DFT results

nitrogen(IV) oxide [P-1] | HSE06+D3 (remark: without LO-TO splitting) | highest-frequency Γ mode without LO–TO splitting 1899 cm⁻¹; vs observed: NO2 (Im-3): highest zone-centre phonon 1724 cm⁻¹ (Raman)